[PBE] rhombohedral Hf2Ti2C3N (space group R3m), +0.8% [1-100] uniaxial strain: lattice parameter a = 3.194 Å, lattice parameter c = 30.83 Å, crystal density = 9.237 g/cm³, mean nearest-neighbor separation = 2.215 Å, distance from titanium to the closest atom in its first coordination shell = 2.156 Å, longest Ti bond length in the first coordination shell = 2.272 Å
[r2SCAN] Zn7S4Se3 (space group R3m), +0.8% biaxial strain in the (0001) plane: lattice parameter a = 3.925 Å, lattice parameter c = 66.47 Å, crystal density = 4.622 g/cm³, mean nearest-neighbor separation = 2.367 Å, distance from sulfur to the closest atom in its first coordination shell = 2.330 Å, longest S bond length in the first coordination shell = 2.377 Å
[PBE] ScSn2BiO6 (space group Imm2): lattice parameter a = 5.983 Å, cell parameter along the b axis = 8.270 Å, lattice parameter c = 6.249 Å, crystal density = 6.309 g/cm³, mean nearest-neighbor separation = 2.091 Å, distance from oxygen to the closest atom in its first coordination shell = 1.968 Å
[PBE+U] Li4RuCoO6 (space group C2): lattice parameter a = 5.025 Å, cell parameter along the b axis = 8.701 Å, lattice parameter c = 5.075 Å, interaxial angle β in the conventional cell = 109.4 deg
[PBE] tetragonal ordered Cs0.5Li0.5PbCl3 (space group P4/mmm), under 3 GPa: lattice parameter a = 5.438 Å, lattice parameter c = 11.05 Å, crystal density = 3.897 g/cm³, mean nearest-neighbor separation = 2.930 Å
[PBEsol] TaNbSe2S2I4, sheet, +0.75% uniaxial strain in its plane, at right angles to a shortest lattice vector: lattice parameter a = 7.103 Å, cell parameter along the b axis = 11.75 Å, mean nearest-neighbor separation = 2.538 Å, thickness d from the bottommost to the topmost atom = 4.364 Å, distance from niobium to the closest atom in its first coordination shell = 2.477 Å, longest Nb bond length in the first coordination shell = 2.950 Å
[PBE+D3(BJ)] trigonal ZrSn3Se8 (space group P-3m1), -1.5% [1-100] uniaxial strain: lattice parameter a = 7.565 Å, lattice parameter c = 6.020 Å, crystal density = 5.950 g/cm³, mean nearest-neighbor separation = 2.701 Å, distance from selenium to the closest atom in its first coordination shell = 2.691 Å, longest Se bond length in the first coordination shell = 2.742 Å
[PBE+U] orthorhombic Cd2CoBiO6 (space group Cmc21): lattice parameter a = 9.074 Å, cell parameter along the b axis = 10.94 Å, lattice parameter c = 5.463 Å
[PBE] monoclinic ZrSiC2 (space group Cm), -1% [001] uniaxial strain: lattice parameter a = 27.25 Å, cell parameter along the b axis = 3.256 Å, lattice parameter c = 5.506 Å, crystal density = 4.871 g/cm³, mean nearest-neighbor separation = 1.989 Å, distance from silicon to the closest atom in its first coordination shell = 1.801 Å
[PBEsol] trigonal InGa2As2Sb (space group P3m1): lattice parameter a = 4.218 Å, lattice parameter c = 10.34 Å, crystal density = 5.478 g/cm³, mean nearest-neighbor separation = 2.537 Å, distance from arsenic to the closest atom in its first coordination shell = 2.457 Å, longest As bond length in the first coordination shell = 2.636 Å
[PBEsol] WTeSe, sheet: lattice parameter a = 3.334 Å, cell parameter along the b axis = 6.053 Å, mean nearest-neighbor separation = 2.604 Å, thickness d from the bottommost to the topmost atom = 3.961 Å
[PBE] tetragonal perovskite PbTiO3, -0.75% [110] uniaxial strain: lattice parameter a = 3.827 Å, lattice parameter c = 4.799 Å, crystal density = 7.161 g/cm³, mean nearest-neighbor separation = 1.992 Å, distance from titanium to the closest atom in its first coordination shell = 1.748 Å, longest Ti bond length in the first coordination shell = 1.748 Å; vs experiment: unstrained PbTiO3 (P4mm): density 7.9 g/cm³ (single crystal); unstrained PbTiO3 (P4mm): a = 3.904, c = 4.157 Å (295 K, experimental ambient value quoted from Joseph et al.)
[PBEsol] ZrNbSe2Te2 (space group P2/m): lattice parameter a = 6.316 Å, cell parameter along the b axis = 3.607 Å, lattice parameter c = 6.522 Å, crystal density = 6.678 g/cm³, mean nearest-neighbor separation = 2.683 Å, interaxial angle β in the conventional cell = 91.73 deg
[r2SCAN] NbSiC2 (space group P3m1), -2.4% uniaxial strain along [0001]: lattice parameter a = 3.227 Å, lattice parameter c = 16.06 Å, crystal density = 4.988 g/cm³, mean nearest-neighbor separation = 1.944 Å, distance from carbon to the closest atom in its first coordination shell = 1.863 Å, longest C bond length in the first coordination shell = 2.143 Å
[PBE] tetragonal Hf2Ta2Fe2C (space group I-4m2): lattice parameter a = 8.355 Å, lattice parameter c = 11.94 Å
[PBEsol] trigonal HfW3Mo2N6 (space group P-3m1), under 8 GPa: lattice parameter a = 2.833 Å, lattice parameter c = 17.13 Å, crystal density = 14.03 g/cm³, mean nearest-neighbor separation = 2.160 Å, distance from molybdenum to the closest atom in its first coordination shell = 2.158 Å, longest Mo bond length in the first coordination shell = 2.163 Å
[PBE] antiperovskite Sr3NSb (space group Pm-3m): lattice parameter a = 5.214 Å, crystal density = 4.669 g/cm³, mean nearest-neighbor separation = 2.823 Å; vs experiment: a = 5.173 Å (Guinier powder XRD)
[r2SCAN] tetragonal Ba2TiSnO6 (space group P4/mmm), +2.4% [001] uniaxial strain: lattice parameter a = 5.711 Å, lattice parameter c = 4.176 Å, crystal density = 6.549 g/cm³, mean nearest-neighbor separation = 2.180 Å, distance from titanium to the closest atom in its first coordination shell = 1.968 Å, longest Ti bond length in the first coordination shell = 2.088 Å
[PBE+D3(BJ)] monoclinic SnPtSe4 (space group C2/m), +2.4% isotropic strain within the (100) plane: lattice parameter a = 12.42 Å, cell parameter along the b axis = 3.902 Å, lattice parameter c = 6.736 Å, crystal density = 7.610 g/cm³, mean nearest-neighbor separation = 2.578 Å, distance from selenium to the closest atom in its first coordination shell = 2.527 Å
[PBEsol] orthorhombic ScTaPt2 (space group Amm2): lattice parameter a = 4.538 Å, cell parameter along the b axis = 2.897 Å, lattice parameter c = 10.25 Å, crystal density = 15.19 g/cm³, mean nearest-neighbor separation = 2.682 Å
[r2SCAN] AgCuSe (space group Cmcm): lattice parameter a = 4.078 Å, cell parameter along the b axis = 7.252 Å, lattice parameter c = 8.136 Å, crystal density = 6.912 g/cm³, mean nearest-neighbor separation = 2.440 Å, distance from selenium to the closest atom in its first coordination shell = 2.380 Å; vs experiment: AgCuSe (eucairite): density 7.7 g/cm³
[PBE+D3(BJ)] rhombohedral ordered GaSe0.75S0.25 (space group R3m), +0.8% isotropic strain within the (0001) plane: lattice parameter a = 3.758 Å, lattice parameter c = 46.86 Å, crystal density = 4.761 g/cm³, mean nearest-neighbor separation = 2.442 Å, distance from selenium to the closest atom in its first coordination shell = 2.471 Å, longest Se bond length in the first coordination shell = 2.473 Å
[r2SCAN+D3(BJ)] 3R-TaS2, under 0.5 GPa: lattice parameter a = 3.316 Å, lattice parameter c = 18.15 Å, crystal density = 7.065 g/cm³, mean nearest-neighbor separation = 2.464 Å, distance from tantalum to the closest atom in its first coordination shell = 2.463 Å, longest Ta bond length in the first coordination shell = 2.466 Å; vs experiment: TaS2 (3R, R3m) at ambient pressure: a = 3.32, c = 17.9 Å; TaS2 (hexagonal, P63/mmc) at ambient pressure: density 6.86 g/cm³
[PBEsol] A15 Nb3Sb: lattice parameter a = 5.235 Å, crystal density = 9.272 g/cm³, mean nearest-neighbor separation = 2.695 Å, distance from niobium to the closest atom in its first coordination shell = 2.617 Å, longest Nb bond length in the first coordination shell = 3.206 Å; vs experiment: a = 5.262 Å (A15), density 9.126 g/cm³ (β-W)
[PBEsol] TlAlSSe (space group R3m), +0.75% biaxial strain in the (0001) plane: lattice parameter a = 3.683 Å, lattice parameter c = 22.47 Å, crystal density = 6.462 g/cm³, mean nearest-neighbor separation = 2.676 Å, distance from selenium to the closest atom in its first coordination shell = 2.565 Å, longest Se bond length in the first coordination shell = 2.565 Å
[r2SCAN] tetragonal Pb2TiRuO6 (space group I4/m), +0.8% [001] uniaxial strain: lattice parameter a = 5.547 Å, lattice parameter c = 7.977 Å, crystal density = 8.920 g/cm³, mean nearest-neighbor separation = 2.109 Å, distance from oxygen to the closest atom in its first coordination shell = 1.962 Å, longest O bond length in the first coordination shell = 2.000 Å
[PBEsol] zinc-blende GaAs (space group F-43m), under 3 GPa: lattice parameter a = 5.587 Å, crystal density = 5.509 g/cm³, mean nearest-neighbor separation = 2.419 Å; vs experiment: GaAs (cubic, F-43m) at ambient pressure: a = 5.653 Å, density 5.31 g/cm³ (298 K)
[PBEsol] monoclinic InGa2N3 (space group Cm), +3% isotropic strain within the (001) plane: lattice parameter a = 17.71 Å, cell parameter along the b axis = 3.389 Å, lattice parameter c = 5.284 Å, crystal density = 6.206 g/cm³, mean nearest-neighbor separation = 1.991 Å, distance from nitrogen to the closest atom in its first coordination shell = 1.924 Å
[PBE] trigonal Sc2InN3 (space group P-3m1), +1.2% isotropic strain within the (0001) plane: lattice parameter a = 3.286 Å, lattice parameter c = 7.802 Å, crystal density = 5.618 g/cm³, mean nearest-neighbor separation = 2.281 Å, distance from nitrogen to the closest atom in its first coordination shell = 2.262 Å, longest N bond length in the first coordination shell = 2.344 Å
[PBEsol] rhombohedral Ga2NP (space group R3m), -2.4% [0001] uniaxial strain: lattice parameter a = 3.531 Å, lattice parameter c = 17.06 Å, crystal density = 4.989 g/cm³, mean nearest-neighbor separation = 2.053 Å, distance from nitrogen to the closest atom in its first coordination shell = 1.934 Å, longest N bond length in the first coordination shell = 2.102 Å
[PBEsol] tetragonal YSi2NbO8 (space group I-4): lattice parameter a = 4.736 Å, lattice parameter c = 10.60 Å, crystal density = 5.112 g/cm³, mean nearest-neighbor separation = 1.746 Å
[PBE] monoclinic MgTiO3 (space group C2/m), +3% isotropic strain within the (001) plane: lattice parameter a = 12.98 Å, cell parameter along the b axis = 3.145 Å, lattice parameter c = 5.998 Å, crystal density = 3.393 g/cm³, mean nearest-neighbor separation = 1.918 Å, distance from magnesium to the closest atom in its first coordination shell = 1.967 Å; vs experiment: unstrained MgTiO3 (hexagonal, R-3): density 3.85 g/cm³ (298 K)